Computed values

MnGa$_{4}$ (space group Im-3m, #229) (+2% biaxial strain in the (110) plane) was studied in LDA (VWN) (remark: not the ground state), where its density of electronic states g(E) within roughly 0.2 eV on either side of the Fermi level equals 0.515 states/eV per atom, its spin polarization near E$_{F}$ equals 38.68 % and its maximum local spin moment equals 0.509 μB. Experiment gives MnGa4 (Im-3m) an ordered moment of 0.8 μB (for Mn, at 1.5 K, by neutron powder diffraction, on a polycrystal).
Al$_{3}$MoC$_{4}$ (space group R-3m, #166) was studied in DFT (r2SCAN), where its bulk modulus K equals 230 GPa.
FeZnPb$_{2}$O$_{6}$ (space group R3, #146) was studied in DFT (r2SCAN), where its crystal density equals 8.362 g/cm3, its ⟨d$_{NN}$⟩ equals 2.055 Å, its cell length a equals 5.477 Å, its unit-cell edge length c equals 14.48 Å and its mean distance between the lead site and the 6 closest atoms equals 2.283 Å.
Ta5Co4Mo (space group P4/mmm) was studied in EAM (force field), where its c$_{44}$ equals 83.08 GPa, its Poisson's ratio (Voigt–Reuss–Hill average) equals 0.391, its longitudinal wave speed c$_{L}$ in a polycrystal equals 4.027 km s⁻¹, its aggregate shear-wave velocity V$_{S}$ equals 1.703 km s⁻¹ and its Debye temperature derived from elastic moduli equals 233.7 K.
MgZn2SeTe2 (space group P3m1) was studied in DFT (r2SCAN), where its volume equals 28.0 Å3/atom.
NaAs3O4I2 (space group Amm2) (at 4 GPa) was studied in hybrid DFT (HSE06), where its average electron effective mass equals 0.33 m0.
Within SevenNet-0 (machine-learned potential), IrCo7 (space group Fm-3m) (remark: without LO-TO splitting) is found to have a highest optical phonon frequency at Γ of 240 cm^-1.
EuAg2Cu9 (space group P63/mmc) was studied in PBE+U, where its cell length a equals 5.075 Å and its unit-cell edge length c equals 16.07 Å.
TaNbCo5Ni (space group P4/mmm) was studied in PET-OMat-S (machine-learned potential), where its c$_{44}$ equals 152.8 GPa, its Poisson's ratio (Voigt–Reuss–Hill average) equals 0.270, its longitudinal wave speed c$_{L}$ in a polycrystal equals 5.806 km s⁻¹, its aggregate shear-wave velocity V$_{S}$ equals 3.259 km s⁻¹ and its Debye temperature derived from elastic moduli equals 470.2 K.
Cu$_{3}$Se$_{2}$ (space group R32, #155) (at 8 GPa) was studied in hybrid DFT (HSE06), where its computed band gap E$_{g}$ equals 0.00 eV.
Within hybrid DFT (HSE06), rhombohedral aluminum carbide (+3.6% shear strain between [1-100] and [11-20]) is found to have a computed minimum direct band gap of 2.801 eV, a harmonic average of the effective mass of holes over crystal directions of 0.683 m0, a strain energy of 5.263 meV/atom and a shearing stress of 4.105 GPa.
Within rSCAN, MnFe (space group P6mm) is found to have a density of electronic states g(E) within roughly 0.2 eV on either side of the Fermi level of 0.612 states/eV per atom, a spin polarization near E$_{F}$ of -46.77 % and a maximum local spin moment of 3.712 μB.
Within mBEEF, CoRhNi10 (space group I4/mmm) (+2.25% shear strain between [001] and [110]) is found to have a density of electronic states g(E) within roughly 0.4 eV on either side of the Fermi level of 1.001 states/eV per atom, a spin polarization near E$_{F}$ of -71.43 % and a maximum local spin moment of 2.074 μB.
Within DFT (PBEsol), Sn$_{2}$Hg$_{3}$Se$_{2}$Te$_{3}$ (space group C2/m, #12) is found to have a ΔE$_{f}$ of -0.21 eV atom⁻¹.
AuSnSb (space group C2, #5) was studied in DFT (r2SCAN), where its ΔE$_{f}$ equals -0.09 eV atom⁻¹.
Co$_{2}$Pd (space group P-3m1, #164) was studied in EAM (force field), where its volume equals 12.6 Å3/atom.